formula  symmetry  case  method  remark  result  experimental value
GaAs  -  at a pressure of 8 GPa  DFT (r2SCAN)  -  average volume per atom 21 Å^3/atom  GaAs (F-43m) at ambient pressure: volume 22.59 Å³/atom (diffraction)
ordered Sc0.5In0.5N  P3m1  -  revTPSS  -  computed smallest direct gap 1.252 eV  -
hexagonal GeO2  -  -  DFT (PBEsol)  without LO-TO splitting  highest phonon wavenumber at q = 0 (without LO–TO splitting) 902 cm-1  highest zone-centre phonon 960 cm⁻¹ (Raman)
2H-SnS2  P-3m1  -1.6% biaxial strain in the (0001) plane  PBE+D3  -  average volume per atom 23 Å^3/atom  -
LiNCO  R3m  -  DFT (r2SCAN)  -  average volume per atom 11 Å^3/atom  -
Pb2SnSe2Te  I4/mmm  -  DFT (r2SCAN)  -  ΔHf -0.5 eV atom⁻¹  -
Pd  -  shear strain of +2.25% between the [110] and [001] directions  DFT (PBEsol)  -  average DOS within approximately ±0.2 eV of the Fermi level 2.104 states/eV per atom; Fermi-surface average of vF 2.975 10⁵ m/s; direction-averaged ωp 7.511 eV; direction-averaged ρλ 4.026 10⁻¹⁶ Ω m²; strain-induced change in total energy 1.657 meV/atom; shear component of the stress tensor 1.701 GPa  unstrained Pd (Fm-3m): plasma energy 5.67 eV (from infrared Drude fit, optical)
TiF2  Fm-3m  -  DFT (LDA)  -  magnetic moment per atom 0.7 μB/atom  -